DFT results

TiAs (titanium monoarsenide) in Fm-3m / PET-OMAD-S (machine-learned potential) / bulk modulus B 121 GPa
AlBNSb in R3m / PET-OMAD-S (machine-learned potential) / bulk modulus B 123 GPa
Mg$_6$CdZnSe$_8$ in Cmmm / MACE-MPA-0 (machine-learned potential) / bulk modulus B 62 GPa
Ge (germanium) in I4/mmm / DFT-r2SCAN / bulk modulus B 65 GPa; vs lab value: Ge (diamond, Fd-3m): bulk modulus 76 GPa
CoPd2Ni in Cmmm / EAM (force field) / bulk modulus B 174 GPa
CaCd$_2$P$_2$ in P-3m1 / DFT-PBE / bulk modulus B 57 GPa
TiWTaC$_3$ in C2/m / PET-OMat-S (machine-learned potential) / bulk modulus B 302 GPa
TaMoN2 in P-6m2 / SevenNet-0 (machine-learned potential) (remark: doubtful: it relaxed to a cell whose proportions differ from the given one's by over 8%) / bulk modulus B 382 GPa
CsSb4F13 in I-4 / DFT-PBEsol / bulk modulus B 19 GPa
cubic strontium zirconium trioxide in Pm-3m / DFT-PBE / bulk modulus B 153 GPa; vs lab value: SrZrO3 (Pnma): bulk modulus 157 GPa (powder, quoted from McKnight et al. and Knight and Bull)
GaAlSb2 in P-4m2 / DFT-PBEsol / bulk modulus B 53 GPa
rock-salt scandium(III) nitride / DFT (LDA) / bulk modulus B 221 GPa; vs lab value: bulk modulus 221 GPa (powder, synchrotron XRD in a diamond anvil cell to 53.9 GPa)
AgCuAl$_2$ in R3m / EAM (force field) / bulk modulus B 110 GPa
Ga$_4$AlIn$_3$Sb$_8$ in R3m / DFT (LDA) / bulk modulus B 51 GPa
ordered Sc$_{0.75}$Al$_{0.25}$N in Pm / SevenNet-l3i5 (machine-learned potential) / bulk modulus B 144 GPa
Ga$_3$As$_2$Sb in Pm / DFT-PBE / bulk modulus B 54 GPa
MnHfO3 in R3c / SevenNet-l3i5 (machine-learned potential) / bulk modulus B 169 GPa
Cs$_2$FI in R-3m / PET-MAD-S 1.6 (machine-learned potential) / bulk modulus B 14 GPa
K$_2$TiAs$_2$ in Ibam / DFT-PBE / bulk modulus B 22 GPa
cubic spinel Ge$_2$SiN$_4$ / MACE-MPA-0 (machine-learned potential) / bulk modulus B 230 GPa
CaBi2SnO6 in R-3 / DFT-PBE / bulk modulus B 70 GPa
ordered InSb$_{0.5}$P$_{0.5}$ in P-4m2 / revPBE / bulk modulus B 42 GPa
CuInSe$_2$ (copper indium selenide) in P3m1 / PET-MAD-S 1.6 (machine-learned potential) / bulk modulus B 55 GPa; vs lab value: CuInSe2 (chalcopyrite, I-42d): bulk modulus 53.6 GPa
ordered Sn$_{0.5}$Si$_{0.5}$O$_2$ in I-4m2 / DFT (LDA) / bulk modulus B 199 GPa